First-principles data

Compound & Symmetry & Method & Remark & Result & measured \\
\hline
P$_4$N$_4$Cl$_8$ & No. 82 & r2SCAN+rVV10 & - & calculated band gap 4.43 eV & - \\
Mn$_3$Ni$_4$Al & No. 166 & r2SCAN & - & cell volume per atom 12.2 Å³/atom & - \\
Zr3Be5Zn & R32 & r2SCAN & - & E$_f$ -0.20 eV/atom & - \\
ReFe4Co & P3 & r2SCAN & - & cell volume per atom 12.1 Å³/atom & - \\
DyPtAuIn & No. 131 & PBE & 4f moments left out & magnetic moment 0.00 Bohr magnetons per atom & - \\
NH$_4$WCl$_4$ & No. 5 & r2SCAN+rVV10 & - & cell volume per atom 15.7 Å³/atom & - \\
γ-MoNi$_3$ & - & PBE & - & bulk elastic modulus 231 GPa & - \\
Ti$_2$VBr$_6$ & No. 34 & r2SCAN+rVV10 & - & ρ$_{calc}$ 4.55 g cm⁻³; cohesive energy per atom 3.91 eV/atom & - \\
Li4PrZnSb3 & R3m & r2SCAN+rVV10 & - & cell volume per atom 22.6 Å³/atom & - \\
BaCuBi & No. 194 & HSE06 & - & calculated smallest direct gap 0.25 eV; ρ$_{calc}$ 7.29 g cm⁻³; energy above the convex hull of competing phases -37 meV atom⁻¹ & - \\
ThB$_2$C & No. 166 & r2SCAN & - & magnetic moment 0.00 Bohr magnetons per atom & - \\
Gd$_3$C$_2$Cl$_3$ & No. 11 & PBE & - & max. atomic moment 6.78 μ_B; saturation magnetic polarisation J$_s$ 0.00 T; unsigned degree of spin polarisation at E$_F$ 0.0 %; energy advantage of parallel spin alignment over the best alternative arrangement -4 meV per magnetic atom & - \\
RbMnZrF$_7$ & No. 63 & r2SCAN & - & ρ$_{calc}$ 4.01 g cm⁻³; energy above the convex hull of competing phases -6 meV atom⁻¹; cohesive energy per atom 5.14 eV/atom & - \\
BaAl$_2$SiO$_6$ & No. 1 & r2SCAN & - & calculated band gap 5.68 eV & - \\
Cs$_4$BiH & No. 36 & r2SCAN+rVV10 & - & ρ$_{calc}$ 4.52 g cm⁻³; energy above the convex hull of competing phases 15 meV atom⁻¹; cohesive energy per atom 1.78 eV/atom & - \\
Na2PtSe2 & Cmc21 & r2SCAN & - & magnetic moment 0.00 Bohr magnetons per atom & - \\
V$_2$AsF$_3$ & No. 139 & r2SCAN+U & - & cell volume per atom 15.6 Å³/atom & - \\
SiS2 & I4122 & HSE06+D3 & - & cell volume per atom 20.9 Å³/atom & SiS2 (I-42d): volume 21.34 Å³/atom (diffraction) \\
Li$_2$PdO$_3$ & No. 12 & QSGW & - & minimum direct band gap (QSGW) 4.28 eV & band gap 2.29 eV (UV-vis diffuse reflectance) \\
spinel ZnSc$_2$Te$_4$ & - & r2SCAN+rVV10 & - & ρ$_{calc}$ 5.34 g cm⁻³; energy above the convex hull of competing phases 18 meV atom⁻¹; cohesive energy per atom 4.04 eV/atom & - \\
MnTaAsO$_2$ & No. 63 & r2SCAN & - & E$_f$ -1.80 eV/atom & - \\
KIF3 & P42/mmc & PBE & - & ρ$_{calc}$ 2.31 g cm⁻³; energy above the convex hull of competing phases 38 meV atom⁻¹; cohesive energy per atom 3.02 eV/atom & - \\
LiFeCr$_2$O$_8$ & No. 81 & r2SCAN+U & - & magnetic moment 0.00 Bohr magnetons per atom & - \\
Gd$_2$Cu$_4$GeSi$_3$ & No. 123 & r2SCAN+rVV10 & the magnetic order is undecided & max. atomic moment 7.06 μ_B; unsigned degree of spin polarisation at E$_F$ 4 %; energy advantage of parallel spin alignment over the best alternative arrangement 1 meV per magnetic atom & - \\
YNi$_2$Be$_3$ & No. 191 & r2SCAN & - & cell volume per atom 12.2 Å³/atom & - \\
CsMnGaF$_6$ & No. 74 & r2SCAN+U & - & cell volume per atom 16.1 Å³/atom & - \\
VW$_2$P & No. 121 & r2SCAN & - & ρ$_{calc}$ 13.35 g cm⁻³; energy above the convex hull of competing phases 76 meV atom⁻¹; cohesive energy per atom 6.38 eV/atom; total DOS at the Fermi energy 0.52 per eV per atom & - \\
CsBiHf$_2$O$_6$ & No. 31 & r2SCAN & - & E$_f$ -2.78 eV/atom & - \\
BaCu$_2$P$_4$ & No. 139 & PBE & - & magnetic moment 0.00 Bohr magnetons per atom & - \\
VP$_2$O$_7$ & No. 9 & r2SCAN+U & - & magnetic moment 0.10 Bohr magnetons per atom & - \\
SrEuGe$_2$ & No. 38 & r2SCAN & - & elastic shear modulus 32 GPa; E-modulus 77 GPa & - \\
α-NaFeO$_2$ & - & r2SCAN+U & - & calculated smallest direct gap 2.07 eV & - \\